According to PBEsol, the (001) face of sodium acid fluoride [Pnnm] (6.9 Å film) has a VBM depth below vacuum of 8.29 eV.
According to r2SCAN, the (001) face of Lu₂TiO₅ [Cmcm] (10.3 Å film) has a VBM depth below vacuum of 4.63 eV.
According to HISS, the (112̄0) face of CdInAsS [R3m] (12.7 Å film) has a VBM depth below vacuum of 5.95 eV.
According to HSE06, the (110) face of Sr₂Ru₃O₈ [C2/m] (10.8 Å film) has a VBM depth below vacuum of 4.66 eV.
At the HSE06 level, neutral zirconium on the tellurium site in a sheet of ZrTeS₄ (36-atom cell) shows a VBM depth below vacuum of 6.62 eV.
According to optB88-vdW, the (010) face of Ti₂N₂S [Cmc2₁] (5.9 Å film) has a VBM depth below vacuum of 5.54 eV.
At the r2SCAN+D3(BJ)-ATM level, the (100) face of ordered Mg₀.₅Cd₀.₂₅Zn₀.₂₅O [I4̄2m] (7.1 Å film) shows a VBM depth below vacuum of 6.23 eV.
At the HSE06 level, the (100) face of MgLa₂SiO₆ [I4/m] (5.4 Å film) shows a VBM depth below vacuum of 6.55 eV.
According to LDA, the (112̄0) face of cadmium monosulfide [R3m] (6.2 Å film) has a VBM depth below vacuum of 6.21 eV. In experiments on CdS (P63mc), the ionisation energy is 7.26 eV (photoemission).
At the LDA level, an isolated sheet of germanous oxide [Imm2] (4 layers) shows a VBM depth below vacuum of 5.78 eV.
At the r2SCAN level, the (112̄0) face of SnGeSiO₆ [P312] (7.2 Å film) (remark: doubtful: the cells may differ in a second way, such as a distortion that only some of them made, so their differences needn't come from the stated change) shows a VBM depth below vacuum of 8.01 eV.
At the LDA level, the (110) face of anatase-type zirconium(IV) oxide (7.1 Å film) shows a VBM depth below vacuum of 6.24 eV.
According to HSE06, the (101̄0) face of Cd₅ZnTe₆ [P31m] (20.4 Å film) has a VBM depth below vacuum of 5.72 eV.
According to r2SCAN, the (100) face of CdSn₂Te₃ [I4/mmm] (4.4 Å film) has a VBM depth below vacuum of 5.10 eV.
According to PBEsol, the (110) face of Ba₄SbBr₅ [C2/m] (19.0 Å film) has a VBM depth below vacuum of 3.97 eV.
At the HSE06 level, the (001) face of anticotunnite dilithium oxide (11.7 Å film) shows a VBM depth below vacuum of 4.74 eV.
At the HISS level, the (010) face of LaCu₂F₆ [C2/m] (8.1 Å film) shows a VBM depth below vacuum of 6.11 eV.
According to PBEsol, the (100) face of Rb₂AsOF₅ [I4mm] (11.8 Å film) has a VBM depth below vacuum of 6.30 eV.
According to HSE06+D3(BJ), an isolated sheet of AsP [R3̄m] (1 layer) (remark: doubtful) has a VBM depth below vacuum of 6.08 eV.
At the HSE06 level, the (100) face of FeSbSe [P2₁/c] (11.3 Å film) shows a VBM depth below vacuum of 5.20 eV.
At the mBEEF level, a (101̄0) surface slab of Na₃Ba₃AsSb₂ (about 7 Å thick (on the ordered crystal's own axes)) shows a VBM depth below vacuum of 3.09 eV.
At the HSE06 level, the (100) face of ordered Ga₀.₅Al₀.₅Sb [Pmn2₁] (8.7 Å film) shows a VBM depth below vacuum of 5.31 eV.
At the HSE06 level, a (010) surface slab of CaPb₂Te₃ (about 10 Å thick, with Sr for the outermost Ca) shows a VBM depth below vacuum of 4.57 eV.
According to BEEF-vdW, an isolated sheet of HfPtSe₂Te₂ [Cm] (2 layers) (remark: doubtful) has a VBM depth below vacuum of 5.16 eV.
According to HSE12s, the (112̄0) face of Hf₂PtNiSi₂ [R3m] (10.4 Å film) has a VBM depth below vacuum of 4.11 eV.
According to r2SCAN, the (010) surface of B3NPAs [Cm] (8.9 Å film) has a VBM depth below vacuum of 5.63 eV.
At the r2SCAN level, the (11-20) surface of SrMg2As2 [P-3m1] (17.6 Å film) shows a VBM depth below vacuum of 4.42 eV.
According to r2SCAN+SOC, the (112̄0) face of CaZrP₂ [R3m] (5.7 Å film) has a VBM depth below vacuum of 4.02 eV.
According to PBEsol, an isolated sheet of ordered Sn₀.₇₅Ge₀.₂₅SSe has a VBM depth below vacuum of 5.90 eV.
According to PBEsol, a neutral O vacancy (site 1 of 3) in a sheet of As2O3 (20-atom cell) has a VBM depth below vacuum of 5.34 eV.
At the LDA level, the (010) face of K₂SrCd₂O₄ [C2/m] (7.4 Å film) shows a VBM depth below vacuum of 4.31 eV.
According to MGGAC, an isolated sheet of SnZrBr₆ [C2/m] (1 layer) has a VBM depth below vacuum of 6.68 eV.